Calculated properties

With revTPSS, we obtain for a freestanding sheet of As₄Se₃S₃ (remark: doubtful) an ionization potential of 5.4 eV.

With DFT-LDA, we obtain for a sheet of Si3H (with Cl for the outermost H) an ionization potential of 5.6 eV.

With r²SCAN, we obtain for a (110) slab of zinc-blende SiGe (hydrogen-terminated film, 6.0 Å thick) an ionization potential of 4.9 eV.

Measurements on AlSb (phase not stated) find an ionisation energy of 5.22 eV (photothreshold). Calculations on a (112̄0) slab of wurtzite aluminum antimonide (10.9-Å-thick slab) with PBE0@PBE yield an ionization potential of 5.6 eV.

With PW91, we obtain for a (100) slab of Na₃HF₂ [C2/m] (10.0-Å-thick slab) an ionization potential of 4.5 eV.

Calculations on the (110) surface of SiGeO4 [I41md] (6.5 Å film) with GGA-PBE yield an ionization potential of 8.7 eV.

Calculations on the (11-20) surface of MgZnSe2 [R3m] (4.1 Å film) with PBE0@PBE yield an ionization potential of 7.2 eV.

Calculations on a (112̄0) slab of CdHgTe₂ [R3m] (9.4-Å-thick slab) with GGA-PBEsol yield an ionization potential of 5.1 eV.

Calculations on the (11-20) surface of NaYS2 [R-3m] (8.0 Å film) with BLYP yield an ionization potential of 4.5 eV.

With TPSS, we obtain for the (100) surface of Ag2Se [P212121] (4.5 Å film) an ionization potential of 5.5 eV.

With GGA-PBEsol, we obtain for a freestanding sheet of InSb₃Se₄S₂ (remark: doubtful) an ionization potential of 5.2 eV.

With rev-vdW-DF2, we obtain for the (110) surface of tetragonal GeS2 [I-42d] (9.8 Å film) an ionization potential of 6.3 eV.

Calculations on a (112̄0) slab of Mg₄CdSe₅ [R3m] (8.5-Å-thick slab) with GGA-PBE yield an ionization potential of 6.1 eV.

With HSE06@PBE, we obtain for a freestanding sheet of Cd₂AsPSe₆ [R3] (2-layer) (remark: doubtful) an ionization potential of 6.4 eV.

When ZnSe (F-43m) is measured, the ionisation energy is 6.7 eV (sum of band gap and electron affinity). Calculations on a (112̄0) slab of wurtzite zinc selenide [P6₃mc] (6.1-Å-thick slab) with HSE06@PBE yield an ionization potential of 6.6 eV.

With GGA-PBEsol, we obtain for a (112̄0) slab of lithium aluminum disulfide [P3m1] (7.5-Å-thick slab) an ionization potential of 6.2 eV.

Calculations on a (112̄0) slab of Pb₄SnS₂Te₃ [R3̄m] (8.8-Å-thick slab) with HSE03 yield an ionization potential of 4.9 eV.

With r2SCAN+rVV10, we obtain for a freestanding sheet of brucite (H₂MgO₂) (4-layer) an ionization potential of 4.7 eV.

With LAK, we obtain for a (112̄0) slab of magnesium germanium nitride [P3m1] (9.6-Å-thick slab) an ionization potential of 5.1 eV.

In the lab, SiO2 (amorphous) shows an ionisation energy of 9.4 eV. With DFT-LDA, we obtain for the (001) surface of stishovite (SiO2) [P42/mnm] (8.1 Å film) an ionization potential of 6.9 eV.

With optB86b-vdW, we obtain for a freestanding sheet of MoSTe [P3̄m1] (3-layer) (remark: doubtful) an ionization potential of 3.8 eV.

When MgO (Fm-3m) is measured, the ionisation energy is 9.1 eV (UPS). Calculations on a (001) slab of B1 magnesium oxide (12.6-Å-thick slab) with DFT-LDA yield an ionization potential of 5.4 eV.

Calculations on the (010) surface of Au2O3 [Fdd2] (9.6 Å film) with GGA-PBE yield an ionization potential of 6.5 eV.

With PBE+D3(BJ), we obtain for a sheet of ZrSSe [P-3m1] (2 layers) an ionization potential of 5.8 eV.

Calculations on a freestanding sheet of HfPtS₂Se₂ [Pm] (2-layer) with rev-vdW-DF2 (remark: doubtful) yield an ionization potential of 6.0 eV.

Calculations on a freestanding sheet of Ge₂TeSe [Pmc2₁] (1 layer thick) with PBE0@PBE yield an ionization potential of 4.8 eV.

Calculations on a slab cut parallel to the (112̄0) plane of CdHgS₂ (roughly 8 angstroms thick) with HSE yield an ionization potential of 6.5 eV.

Measurements on CdS (P63mc) find an ionisation energy of 7.21 eV. Calculations on the (10-10) surface of wurtzite CdS [P63mc] (10.7 Å film) with r²SCAN yield an ionization potential of 6.2 eV.

With HSE, we obtain for a sheet of Zr2S3Se an ionization potential of 6.5 eV.

Calculations on the (11-20) surface of Na3I2Br [P-6m2] (8.6 Å film) with HSE yield an ionization potential of 6.9 eV.

Experiment gives the (10-10) surface of ZnO (P63mc) an ionisation energy of 8 eV ((10-10) face). Calculations on a (101̄0) slab of wurtzite zinc oxide [P6₃mc] (8.5-Å-thick slab) with GGA-PBEsol yield an ionization potential of 5.9 eV.

Calculations on a (112̄0) slab of Ga₃PAs₂ [P3m1] (7.9-Å-thick slab) with DFT-LDA yield an ionization potential of 5.2 eV.